DFT results

* hexagonal Nb4WC2N3 (P-6m2): PBE volume 11.0 Å³ per atom
* zinc-blende SiGe (F-43m), -1.6% biaxial strain in the (110) plane: GFN1-xTB (tight binding) (remark: without LO-TO splitting) highest zone-center phonon frequency 352 cm⁻¹ [experiment: Si0.5Ge0.5 (diamond-type random alloy, Fd-3m): highest zone-centre phonon 490 cm⁻¹ (film, 300 K, Raman scattering)]
* W6PdZn (P4/mmm): PBE formation energy 0.24 eV per atom
* δ-WN (P-6m2): r2SCAN bulk modulus 416 GPa [experiment: bulk modulus 383 GPa]
* rhombohedral LiGaS2 (R-3m): PET-OMat-S (machine-learned potential) shear modulus (Hill average) 45.68 GPa, Young's modulus (Hill average) 109.0 GPa, elastic constant C11 132.2 GPa, elastic constant C12 41.87 GPa, elastic constant C13 16.17 GPa, elastic constant C33 124.1 GPa
* Cu2GaAlO4 (P-3m1): PBEsol bulk modulus 175 GPa
* hexagonal Ti3Co3Ge2Si (P-6), (0001) in-plane biaxial strain of -1%: PBEsol strain normal to the (0001) plane 1.002 %
* HfPtS2Se2, sheet: r2SCAN electron affinity 5.09 eV
* Pb2ZrTiO6 (P4mm), -1.2% biaxial strain in the (001) plane: PBEsol energy relative to the unstrained cell 1.922 meV/atom, mean in-plane stress, positive in tension -1.793 GPa
* Mn2Au (Cmcm): WC net magnetic moment 0.00 μB per atom
* α-SnO (P4/nmm), +1% biaxial strain in the (001) plane: LDA density of states within about 0.2 eV of the Fermi level 0.037 states/eV per atom, energy relative to the unstrained cell 1.783 meV/atom, mean in-plane stress, positive in tension 1.841 GPa
* bcc In: PBEsol volume 25.8 Å³ per atom [experiment: In (I4/mmm): volume 25.49 Å³/atom (diffraction)]
* orthorhombic VPt2Si3 (Pmc2_1): r2SCAN lattice constant a 3.475 Å, lattice constant b 9.093 Å, lattice constant c 5.427 Å, density 10.17 g/cm³, mean distance to the nearest neighbour 2.430 Å, shortest distance from Si to its first shell of neighbours 2.384 Å
* hexagonal CdTe (P6_3mc), +1.5% [1-100] uniaxial strain, lateral dimensions fixed: r²SCAN0 computed band gap 2.55 eV [experiment: CdTe (P63mc): band gap 1.47 eV (film, UV-Vis absorption)]
* Ba2PbSn3O9 (P4/mmm), at 7.5 GPa: r2SCAN change in volume -4.087 %
* cubic Ti3Cu (Pm-3n): LAK formation energy 0.01 eV per atom